Calculated properties

| Compound | Symmetry | System | Functional | Remark | Result | experiment |
|---|---|---|---|---|---|---|
| GaAl3In2As4P2 | Cm | at 3 GPa | hybrid DFT (HSE06) | - | longest P–neighbour distance in the first coordination sphere 2.526 angstrom; change in cell volume -3.753 % | - |
| Ti2Se | P63/mmc | - | DFT (r2SCAN) | without LO-TO splitting | highest phonon wavenumber at q = 0 (without LO–TO splitting) 334 1/cm | - |
| Cd2Mg2SSe3 | Amm2 | - | DFT (r2SCAN) | without LO-TO splitting | highest phonon wavenumber at q = 0 (without LO–TO splitting) 314 1/cm | - |
| BaAs3 | P21/c | - | hybrid DFT (HSE06) | - | volumetric mass density 5.165 g/cc; ⟨d_NN⟩ 2.672 angstrom; a-axis lattice constant 6.746 angstrom; b 8.096 angstrom; length of lattice vector c 8.822 angstrom; angle between the a and c axes of the conventional cell 104.9 ° | - |
| MgCdHgTe3 | Cm | - | DFT (PBEsol) | - | harmonic mean of the directional hole effective masses 0.172 m0; G_Hill 13.03 GPa; E_Hill 35.24 GPa; Poisson's ratio (Hill) 0.352; polycrystalline P-wave velocity 3.121 km/s | - |
| M'-LuTaO4 | P2/c | -2.4% biaxial strain in the (100) plane | DFT (r2SCAN) | - | wavenumber of the lowest-lying optical phonon at the Brillouin zone centre (negative if imaginary) 109.1 1/cm; average electronic part of the relative permittivity 4.479; isotropically averaged refractive index n(λ → ∞) 2.116 | unstrained LuTaO4 (M'-type fergusonite, P2/a, P2/c): electronic permittivity 4.18 (ceramic, 300 K, infrared reflectivity fit) |
| AuPt2Hf | P4/mmm | - | DFT (PBEsol) | - | ab-plane ρ × λ 18.13 10⁻¹⁶ Ω m²; bulk resistivity × MFP, c direction 8.077 10⁻¹⁶ Ω m² | - |
| Au2RbK2CsP2 | Pm | +2% biaxial strain in the (001) plane, other dimensions held | hybrid DFT (HSE06) | - | ⟨d_NN⟩ 2.936 angstrom; shortest Rb–neighbor distance in the first coordination shell 3.499 angstrom; longest Rb–neighbour distance in the first coordination sphere 4.143 angstrom | - |
| Al2In3N3P2 | Cm | - | hybrid DFT (HSE06) | - | E_form -0.34 eV per atom | - |
| BaMgTe2 | Cmcm | - | SevenNet-l3i5 (machine-learned potential) | - | wavenumber of the lowest-lying optical phonon at the Brillouin zone centre (negative if imaginary) -37.47 1/cm | - |
| NbAlO4 | F-43m | on the lattice of AlVO4 | B3PW91 | - | calculated E_g 7.33 eV | - |
| Lu2Zr2O7 | C2/m | - | TASK | doubtful | electron effective mass m* 1.88 m0 | - |
| SnSrS2 | R-3m | - | DFT (PBEsol) | - | bulk elastic modulus 57 GPa | - |
| ZnBeTe2 | Pmc21 | - | GW (G0W0@r²SCAN) | - | calculated E_g 2.70 eV | - |
| In4AlP3As2 | R3m | - | DFT (r2SCAN) | - | electron effective mass m* 0.07 m0 | - |
| Bi4SnS7 | P-3m1 | +2.4% uniaxial strain along [11-20], other dimensions held | hybrid DFT (HSE06) | - | calculated E_g 1.00 eV | - |
| NaLiTlSb | R3m | - | DFT (PBEsol) | doubtful: it relaxed to a cell whose proportions differ from the given one's by over 8% | elastic stiffness c13 13.14 GPa; elastic stiffness c33 16.13 GPa; elastic stiffness c44 3.52 GPa; Poisson's ratio (Hill) 0.342; polycrystalline P-wave velocity 2.211 km/s; speed of sound (shear waves, polycrystal) 1.085 km/s | - |
| GaIrMgSr | R3m | - | r²SCAN+SOC | doubtful | average Fermi velocity 4.497 10⁵ m/s | - |
| MgPtIn | F-43m | - | PET-OMat-S (machine-learned potential) | - | polycrystalline P-wave velocity 3.468 km/s; speed of sound (shear waves, polycrystal) 1.393 km/s; Θ_D (elastic) 168.4 K | - |
| CuFe3 | I4/mmm | - | DFT (r2SCAN) | - | wavenumber of the lowest-lying optical phonon at the Brillouin zone centre (negative if imaginary) 194.3 1/cm | - |
| TaSn3C | Pm-3m | - | TM | - | DOS near E_F (about ±0.2 eV) 0.790 states/eV per atom | - |
| In3PAsBi | Imm2 | on the lattice of In3PAsSb | DFT (r2SCAN) | - | ⟨d_NN⟩ 2.643 angstrom; average distance from the Bi site to its 4 nearest neighbors 2.826 angstrom | - |
| Si5C | P3m1 | at 6 GPa | HSEsol | - | DOS near E_F (about ±0.2 eV) 0.065 states/eV per atom | - |
| In2O3 | Pnnm | - | hybrid DFT (HSE06) | - | mean atomic volume 17.8 A^3/atom | In2O3 (R-3c): volume 12.61 Å³/atom (diffraction) |